Computed values

When Pb<sub>6</sub>CdZnZr<sub>10</sub> in P-31m is calculated with BEEF-vdW, the average volume per atom is 22.9 A^3/atom. We ran PET-OMat-S (machine-learned potential) on PdRb<sub>2</sub>N<sub>2</sub>O<sub>4</sub>Cl<sub>2</sub> in Cmce and found that its average volume per atom is 21.9 A^3/atom. In experiments on it, the volume is 20.71 Å³/atom (diffraction). When Y3Ru2Ni in P4/mmm is calculated with DFT (PBEsol), the average volume per atom is 18.8 A^3/atom. When In3Ga2AlN3As3 in Cm is calculated with BEEF-vdW, the average volume per atom is 19.7 A^3/atom. When AgBaI<sub>3</sub> in C2/m is calculated with HSE06 hybrid DFT, the average volume per atom is 42.1 A^3/atom. We ran DFT (PBEsol) on Al<sub>2</sub>In<sub>3</sub>P<sub>2</sub>N<sub>2</sub>As in Pm and found that its average volume per atom is 19.3 A^3/atom. When Pd<sub>3</sub>Sb<sub>2</sub> in Ibam is calculated with r2SCAN meta-GGA, the average volume per atom is 19.1 A^3/atom. When LiScZrCoCu2Al3 in Pm is calculated with HISS+SOC, the average volume per atom is 15.7 A^3/atom. We ran r²SCAN+D4 on AuBa<sub>2</sub>N in R3m and found that its average volume per atom is 27.8 A^3/atom. We ran DFT (PBEsol) on InAuCd in F-43m and found that its average volume per atom is 22.6 A^3/atom. We ran GAM on Cd<sub>2</sub>Zn<sub>2</sub>HgSTe<sub>4</sub> in C2 and found that its average volume per atom is 33.0 A^3/atom. We ran DFT (PBEsol) on AlIrO<sub>4</sub> in Cmmm and found that its average volume per atom is 9.8 A^3/atom. When GaCd<sub>2</sub>CuSe<sub>4</sub> in Fmm2 is calculated with PET-OMat-S (machine-learned potential), the average volume per atom is 26.1 A^3/atom. We ran DFT (PBEsol) on GaInZn in C2/m and found that its average volume per atom is 19.3 A^3/atom. When GaCoZr<sub>4</sub> in P4/mcc is calculated with r2SCAN meta-GGA, the average volume per atom is 19.5 A^3/atom. We ran DFT (PBEsol) on La<sub>2</sub>Ba<sub>2</sub>SiGe<sub>3</sub> in Cm and found that its average volume per atom is 28.6 A^3/atom. We ran HSE06 hybrid DFT on AuRbSeS<sub>2</sub> in C2/c and found that its average volume per atom is 31.8 A^3/atom. When Ta<sub>3</sub>As in I-4 is calculated with r2SCAN meta-GGA, the average volume per atom is 17.1 A^3/atom. Experimentally, Ta3As (C2/c) has a volume of 17.00 Å³/atom (diffraction). We ran DFT (PBEsol) on Al<sub>2</sub>Ga<sub>8</sub>AsPSb<sub>8</sub> in Cm and found that its average volume per atom is 27.3 A^3/atom. When Hf2SnN4 in Cmcm is calculated with r2SCAN meta-GGA, the average volume per atom is 12.1 A^3/atom. When AgCu<sub>2</sub>LiCl<sub>4</sub> in I-4 is calculated with PET-OMAD-S (machine-learned potential), the average volume per atom is 20.4 A^3/atom. We ran DFT (PBEsol) on AuCu<sub>2</sub>Mg<sub>4</sub>Ge in C2/m and found that its average volume per atom is 16.4 A^3/atom. We ran PET-MAD-S 1.6 (machine-learned potential) on SnCd<sub>2</sub>GeP<sub>4</sub> in I-4 and found that its average volume per atom is 24.0 A^3/atom. When MgBrAt in C2/m is calculated with r²SCAN+D3(BJ), the average volume per atom is 32.3 A^3/atom.